* sodium thallium cobalt oxide (Na₈Tl₆Co₂O₉) (P3̄, no. 147): PBE+U volume 18.9 Å³ per atom
* barium aluminum hafnium oxide (BaAl₂HfO₆) (R32, no. 155), at 12 GPa: DFT (PBE) volume 10.5 Å³ per atom
* ordered In₀.₅Al₀.₅YN₂ (P3m1, no. 156), P3m1 order with 30% unlike pairs: MACE-MPA-0 (machine-learned potential) energy relative to the P3m1 order with 40% unlike pairs 20.10 meV/atom
* 4H-BaRuO3 (P63/mmc): DFT (PBEsol) energy of formation -1.91 eV per atom
* Nb2Mo2GeSi7 (P4mm): PET-MAD-S 1.6 (machine-learned potential) shear modulus (Hill average) 160.5 GPa, Young's modulus (Hill average) 365.9 GPa, elastic constant C11 320.1 GPa, elastic constant C12 95.31 GPa, elastic constant C13 68.08 GPa, elastic constant C33 426.4 GPa
* HfSiO₄ (F4̄3m, no. 216): MACE-MPA-0 (machine-learned potential) volume 23.4 Å³ per atom [experiment: HfSiO4 (I41/amd): volume = 10.73 Å³/atom (diffraction)]
* 4H-Ba₀.₅Sr₀.₅MnO₃: PBE+U lattice constant a 5.627 Å, lattice constant c 9.253 Å
* CsBi2 (Fd-3m): DFT (PBEsol) volume 37.3 Å³ per atom
* hafnium tantalum boride (HfTaB₂) (P4/mmm, no. 123), on the lattice of HfTaC2: r2SCAN meta-GGA density of states within about 0.2 eV of the Fermi level 0.270 states/eV per atom, mean Fermi velocity 8.802 10⁵ m/s
* ordered In₀.₅Al₀.₅N (R3m, no. 160), on the lattice of InGaN2: DFT (PBE) mean electron mass 0.09 electron masses
* orthorhombic Ag2SO4 (Fddd): MACE-MPA-0+D3(BJ) (machine-learned potential) volume 14.0 Å³ per atom [experiment: volume = 13.40 Å³/atom (diffraction)]
* ZrPtS2Se2, sheet: optB88-vdW (remark: doubtful) ionization potential 5.72 eV
* cubic BaSnO3 (Pm-3m), started as P4mm: GW (G0W0@PBE) calculated band gap 2.06 eV [experiment: band gap = 3.1 eV (perovskite)]
* NaLaZrTiO₆ (P2/m, no. 10): DFT (PBE) lattice constant a 5.508 Å, lattice constant b 4.083 Å, lattice constant c 5.724 Å, density 5.121 g/cm³, mean distance to the nearest neighbour 2.108 Å, β of the conventional cell 90.36 °
* KLiTa2O6 (R3): HSE06@PBE calculated smallest direct gap 4.437 eV
* GeSe2 (I-42d): MACE-MPA-0 (machine-learned potential) lowest optical phonon at the zone centre (negative if imaginary) 42.14 cm⁻¹
* Ag-Al compound AgAl (R3̄m, no. 166), +2.4% biaxial strain in the (0001) plane, other dimensions held: EAM (force field) (remark: doubtful: it relaxed to a cell whose proportions differ from the given one's by over 8%) energy relative to the unstrained cell 13.04 meV/atom, mean in-plane stress, positive in tension 4.645 GPa
* ordered Si₀.₅Sn₀.₅ (R3m, no. 160), -0.5% biaxial strain in the (0001) plane: DFT (PBEsol) density of states within about 0.2 eV of the Fermi level 0.139 states/eV per atom, mean in-plane stress, positive in tension -0.593 GPa
* Ge3SiO8 (C2/m): TPSS calculated smallest direct gap 2.592 eV
* GaAlNP (Pmc2₁, no. 26), -0.75% biaxial strain in the (001) plane: HSE06@PBE calculated band gap 0.98 eV
* Ca₂ZnO₂Cl₂ (I4/mmm, no. 139): DFT (PBE) mean electron mass 0.38 electron masses
* C11b Cr2Al (I4/mmm): SevenNet-l3i5 (machine-learned potential) lowest optical phonon at the zone centre (negative if imaginary) 149.8 cm⁻¹
* Sc₂CS (R3m, no. 160): DFT-LDA (remark: doubtful) mean distance to the nearest neighbour 2.177 Å, lattice constant a 3.658 Å, mean distance from the Sc site to its first shell of neighbours 2.157 Å
* ordered In₀.₅GaAl₀.₅O₃ (Cm, no. 8), -1.5% biaxial strain in the (010) plane: SevenNet-l3i5 (machine-learned potential) volume 11.3 Å³ per atom